Calculations on MoO3 (space group Cmcm, No. 63) with rev-vdW-DF2 yield an energy relative to the Pnma phase of 17.36 meV atom⁻¹.

With PBEsol, we obtain for a 2D sheet of HfZrSn2S8 an ionisation energy of 6.6 eV.

With r2SCAN, we obtain for Cu2InAlO4 (space group P-3m1) a Voigt–Reuss–Hill shear modulus of 52.24 GPa, a VRH Young's modulus of 141.1 GPa, a stiffness matrix element C11 of 211.2 GPa, a stiffness matrix element C12 of 91.79 GPa and a stiffness matrix element C13 of 109.9 GPa.

With PET-MAD-S 1.6 (machine-learned potential), we obtain for TaNb2N3 (space group R32, No. 155) (remark: without LO-TO splitting) a highest Γ-point phonon frequency of 560 cm^-1.

Calculations on MgZnSe2 (space group P3m1) with MACE-MPA-0 (machine-learned potential) yield a formation enthalpy of -1.0 eV per atom.

Calculations on beta-Nb2N (space group P-31m) (+1.2% biaxial strain in the (0001) plane) with PBEsol yield a strain component in the direction normal to (0001) of -1.041 %.

With PBE, we obtain for MgHfO3 (space group Cm, No. 8) (remark: doubtful) a harmonic mean of the directional hole effective masses of 1.331 m_e.

With PBEsol, we obtain for ZnSe (space group P4_2/mnm, No. 136) a calculated density of 5.070 g/cm3, an average nearest-neighbor distance ⟨dNN⟩ of 2.421 angstrom, a cell parameter a of 6.868 angstrom, a cell length c of 4.009 angstrom and a ⟨d⟩ from the Se site to its 4 NNs of 2.448 angstrom. As measured, ZnSe (F-43m) has a density of 5.27 g/cm³ (Irtran 4).

With AM05, we obtain for Nb2W3 (space group Fmmm, No. 69) (+1.5% biaxial strain parallel to (001)) an electronic density of states near the Fermi level (within about 0.2 eV) of 0.529 states/eV per atom, a strain energy of 8.574 meV atom⁻¹ and a ⟨σ∥⟩ (tension positive) of 5.529 GPa.

With PBE, we obtain for B2 HfRu (space group Pm-3m) a cell volume per atom of 17 Å³ per atom. Experimentally, it has a volume of 16.77 Å³/atom (diffraction).

Calculations on ordered Se1.5S5.5As (space group P-1, No. 2) (+1.6% [001] uniaxial strain) with PBE+D3(BJ) yield a strain energy of 0.498 meV atom⁻¹ and a stress along the uniaxial loading direction (positive for tension) of 0.472 GPa.

Calculations on PbSnI4 (space group R-3m, No. 166) with rev-vdW-DF2 yield a Voigt–Reuss–Hill shear modulus of 7.00 GPa, a VRH Young's modulus of 17.98 GPa, a stiffness matrix element C11 of 25.88 GPa, a stiffness matrix element C12 of 9.67 GPa and a stiffness matrix element C13 of 9.00 GPa.

Calculations on Y4As3F3 (space group P2/m, No. 10) with PBE yield an incompressibility of 66 GPa.

Calculations on CdP2 (space group Pna21) with PBE yield a lowest optical phonon frequency at Γ (imaginary shown as negative) of 56.25 cm^-1.

Calculations on RbCuAlN2 (space group P-4m2) (+0.5% biaxial strain in the (001) plane) with PW91 (remark: doubtful: the run may have ended in a false, metastable or unconverged electronic or spin state) yield a magnetic moment of 0.0 Bohr magnetons per atom.

Calculations on TiZrS2Se2 (space group P3m1, No. 156) with rev-vdW-DF2 yield a cell volume per atom of 22 Å³ per atom.